## Ga₅AlPAs₅ (P3m1)
GGA-PBE results
formation energy: -0.4 eV per atom

## Ga2AlP3 (I-4m2)
r²SCAN results
remark: doubtful
mean electron effective mass: 0.37 electron masses

## HfWN₂ (P6̄)
PET-OMat-S (machine-learned potential) results
bulk modulus: 286 GPa

## Si-II, +1.2% [110] uniaxial strain
GGA-PBE results
density of states within about 0.2 eV of the Fermi level: 0.353 states/eV per atom
mean Fermi velocity: 12.67 10⁵ m/s
energy relative to the unstrained cell: 1.358 meV/atom
uniaxial stress, positive in tension: 1.999 GPa

## Ga₂AlN₃ (P3m1), P3m1 atomic arrangement with 17% mixed pairs
GGA-PBE results
calculated band gap: 2.4 eV
experiment: Ga2AlN3 (alloy, P63mc): band gap = 4.09 eV (film, photoluminescence peak)

## HfWO₅ (Pm)
GGA-PBEsol results
formation energy: -2.7 eV per atom

## YScO₃ (P2/m), -1% biaxial strain parallel to (001)
GGA-PBE results
mean electron effective mass: 1.07 electron masses

## CuAu-ordered InGaP2 (P-4m2), -2% biaxial strain in the (001) plane
GLLB-SC results
calculated band gap: 1.7 eV
experiment: unstrained Ga0.5In0.5P (alloy, F-43m): band gap = 1.92 eV (298 K, totally disordered alloy, near 1:1 Ga:In)